Calculated properties

- In<sub>3</sub>GaSe<sub>2</sub>S<sub>2</sub> (P3m1), neutral gallium on the selenium site (site 2 of 4), 48-atom cell, chemical potentials of the pure elements: r²SCAN+D3(BJ) E<sub>form</sub> 3.25 eV
- KGa (Pnma): r²SCAN enthalpy of formation -0.12 eV atom⁻¹
- YCu2As2 (P-3m1), (11-20) surface, 8.1 Å film: GGA-PBEsol DOS near E<sub>F</sub> (about ±0.2 eV) 0.482 states/eV per atom
- CrZrCN (R3m), neutral nitrogen-site vacancy, 28 atoms per supercell: r²SCAN+rVV10 (remark: not the ground state) DOS near E<sub>F</sub> (about ±0.4 eV) 0.292 states/eV per atom, spin polarisation of the electronic states near the Fermi level 33.61 %, net spin magnetic moment per cell 18.92 μB, maximum atom-resolved spin moment 2.515 μB
- SrLa<sub>2</sub>CuAg<sub>5</sub> (Amm2): PET-OMAD-S (machine-learned potential) (remark: doubtful: it relaxed to a cell whose proportions differ from the given one's by over 8%) average volume per atom 23.2 Å³/atom
- (11-20)-oriented Pb<sub>2</sub>SnSeTe<sub>2</sub> surface (P3m1), d<sub>slab</sub> = 8.9 Å: optB86b-vdW valence band maximum below the vacuum level 4.74 eV
- (110)-oriented MgYAu<sub>2</sub> surface (P4/mmm), d<sub>slab</sub> = 7.2 Å: GGA-PBEsol work function φ 3.51 eV
- TiCuAl5 (R3m), neutral Cu-on-Al antisite (site 1 of 5), 28-atom cell, from the pure elements: optB88-vdW (remark: doubtful: it includes the strain energy of another functional's geometry) E<sub>form</sub> -0.13 eV
- HfZrTa<sub>2</sub>Ge<sub>2</sub> (I4mm), vanadium atom occupying a tantalum lattice site, 1 in every 10 substituted: r²SCAN DOS near E<sub>F</sub> (about ±0.4 eV) 0.449 states/eV per atom
- TiNb2N3 (P-6m2), (11-20) surface, 5.8 Å film: HSE06 DOS near E<sub>F</sub> (about ±0.2 eV) 0.406 states/eV per atom
- K2AgSb (Cmcm): GGA-PBEsol average volume per atom 33.2 Å³/atom; vs experiment: K2AgSb (C2221): volume = 33.97 Å³/atom (diffraction)
- Au2Cu2Al3InTe8 (C2): CAM-B3LYP computed energy band gap 3.84 eV
- (11-20)-oriented HfNbCSn surface (P-3m1), d<sub>slab</sub> = 6.5 Å: GGA-PBEsol work function φ 3.76 eV
- NbIrCo<sub>4</sub> (F-43m), manganese atom occupying a cobalt lattice site, 1 in every 16 substituted: r²SCAN lattice parameter along the a axis 6.682 Å, mean distance between the dopant and its 6 nearest neighbours 2.388 Å, ΔV<sub>atom</sub>/V<sub>atom</sub> 0.413 %
- HfCu<sub>8</sub>In<sub>3</sub> (P1), neutral copper on the indium site (next to 12 Cu and 4 In), 36 atoms per supercell: r²SCAN mean radial displacement of the defect's first coordination shell (positive outward) -0.052 Å, largest host-atom relaxation distance 0.159 Å
- B2 PdCu (Pm-3m): r²SCAN+SOC DOS near E<sub>F</sub> (about ±0.4 eV) 0.964 states/eV per atom
- Ba2SnPb3Te6 (Cm): GGA-PBEsol hole effective mass (harmonic mean over directions) 0.267 m0, E<sub>mix</sub> (ref. BaPb<sub>2</sub>Te<sub>3</sub> and BaSn<sub>2</sub>Te<sub>3</sub>, both P-3m1) 0.797 meV per atom
- RbKAlF<sub>5</sub> (Pmmm): r²SCAN lattice parameter along the a axis 3.719 Å, lattice constant b 5.878 Å, c 6.225 Å
- CaTi<sub>2</sub>O<sub>4</sub> (Cmcm), rhenium atom occupying a titanium lattice site, 1 in every 12 substituted: PET-MAD-S 1.6 (machine-learned potential) substitution energy E<sub>sub</sub> 5.54 eV
- PdNiCu (I4mm): HSE06 DOS near E<sub>F</sub> (about ±0.4 eV) 0.417 states/eV per atom, spin polarisation of the electronic states near the Fermi level -39.38 %, maximum atom-resolved spin moment 1.205 μB
- (100)-oriented sodium iodate surface (Pnma), d<sub>slab</sub> = 12.8 Å: SCAN+rVV10 computed energy band gap 3.91 eV
- (001)-oriented Sn<sub>4</sub>OF<sub>6</sub> surface (P2<sub>1</sub>2<sub>1</sub>2<sub>1</sub>), d<sub>slab</sub> = 8.0 Å: HISS+SOC computed energy band gap 4.96 eV
- Hf4SiN2 (Cmcm), In substituting for Si, 1 in 4: LDA DOS near E<sub>F</sub> (about ±0.4 eV) 0.391 states/eV per atom
- (100)-oriented Hf<sub>2</sub>TaSi<sub>2</sub> surface (P4/mbm), d<sub>slab</sub> = 16.9 Å: HSE06 DOS near E<sub>F</sub> (about ±0.2 eV) 0.427 states/eV per atom
- ZrNbNiP (P21/m), neutral Ni-on-Zr antisite, 32-atom cell: HSE06 DOS near E<sub>F</sub> (about ±0.4 eV) 0.499 states/eV per atom
- Y<sub>3</sub>PtIn<sub>5</sub> (P31m): HSE12s DOS near E<sub>F</sub> (about ±0.4 eV) 0.245 states/eV per atom
- Cr<sub>17</sub>SiAl<sub>9</sub> (I4mm): r²SCAN DOS near E<sub>F</sub> (about ±0.4 eV) 0.708 states/eV per atom
- Zn<sub>3</sub>Al<sub>2</sub>O<sub>6</sub> (R3m), neutral zinc-site vacancy (site 2 of 3), 44-atom cell, chemical potentials of the pure elements: r²SCAN+rVV10 (remark: doubtful: it includes the strain energy of another functional's geometry) E<sub>form</sub> 6.00 eV
- 2H-tantalum(IV) selenide (P6<sub>3</sub>/mmc), gadolinium atom occupying a tantalum lattice site, 1 in every 8 substituted: HSE06+D3(BJ) (remark: doubtful: it includes the strain energy of another functional's geometry) substitution energy E<sub>sub</sub> -0.86 eV
- TaPd6Al (P4/mmm): r²SCAN average volume per atom 14.9 Å³/atom
- Fe<sub>3</sub>GaSi<sub>2</sub> (P6/mmm), neutral gallium on the silicon site, 36-atom cell, chemical potentials of the pure elements: r²SCAN E<sub>form</sub> 0.29 eV
- Cd2Zn2SSe3 (Amm2), neutral Cd vacancy, 32-atom cell: LDA (remark: doubtful) net spin magnetic moment per cell 0.294 μB, maximum atom-resolved spin moment 0.084 μB